Calculated properties

PET-OMAD-S+D3(BJ) (machine-learned potential) run on Ga₃P₂As in Imm2, +1.2% uniaxial strain along [001] finished: strain energy E_s = 0.697 meV/atom, uniaxial stress (+ tensile, − compressive) = 0.937 GPa
EAM (force field) run on FePtPdNi in Pmmm, +1.2% biaxial strain in the (100) plane finished: average volume per atom = 12.9 Å^3/atom
LDA run on NbWS₂Se₂ in P6̄m2, +3% uniaxial strain along [0001] finished: electronic density of states near the Fermi level (within about 0.2 eV) = 0.489 states/eV per atom
PBE+D2 run on MoSeTe in P6₃mc finished: bulk modulus = 58 GPa
r²SCAN+D3(BJ)-ATM run on rutile VO₂ in P4₂/mnm finished: average volume per atom = 9.7 Å^3/atom; vs experiment: volume = 9.77 Å³/atom (diffraction)
PW91 run on AgCo₂ in P3̄m1 finished: electronic density of states near the Fermi level (within about 0.2 eV) = 0.679 states/eV per atom, avg. Fermi velocity v_F = 4.202 10⁵ m/s, spin polarization near the Fermi level = -53.18 %, largest local spin magnetic moment μ_spin = 1.756 μB
MACE-MPA-0 (machine-learned potential) run on ZrGeO₄ in Pmmm finished: modulus of rigidity (Hill average) = 90.80 GPa, VRH Young's modulus = 235.4 GPa, Hill-averaged Poisson ratio = 0.296, longitudinal wave velocity of the polycrystalline aggregate = 7.618 km s⁻¹, transverse elastic wave velocity in the polycrystal = 4.098 km s⁻¹, elastic-constant Debye temperature T_D = 600.7 K
MACE-MPA-0 (machine-learned potential) run on FeCoPt₂B₄ in Pm, -0.8% biaxial strain in the (100) plane (remark: doubtful: it relaxed to a cell whose proportions differ from the given one's by over 8%) finished: average volume per atom = 9.7 Å^3/atom
PBE+D3(BJ) run on CdCl2 in R-3m, +2% biaxial strain in the (0001) plane finished: out-of-plane strain normal to (0001) = -2.047 %
PBEsol run on ScAl₃N₄ in P4̄3m finished: computed min. direct gap = 3.632 eV
PBEsol run on TaNiSi2 in I4/mmm finished: computed bandgap = 0.00 eV
MACE-MPA-0 (machine-learned potential) run on orthorhombic RuB₂, +1% uniaxial strain along [001] finished: lowest zone-center optical phonon frequency (negative if imaginary) = 147.1 1/cm
rigid-ion Morse (force field) run on MgTiO3 in R3m finished: lowest zone-center optical phonon frequency (negative if imaginary) = 95.67 1/cm
r²SCAN run on Cs₂MnTe₂ in Ibam, -4.5% uniaxial strain along [010], other dimensions held finished: average distance from each atom to its closest neighbor = 3.161 Å, shortest bond length from Mn to its first coordination sphere = 2.769 Å, longest center-to-vertex distance in the Mn coordination polyhedron = 2.769 Å
Stillinger-Weber (force field) run on Zn₃Hg₃S₃TeSe₂ in P31m finished: lowest zone-center optical phonon frequency (negative if imaginary) = 65.27 1/cm
GW (G0W0 from LDA) run on K2Te in Fm-3m finished: computed min. direct gap = 3.523 eV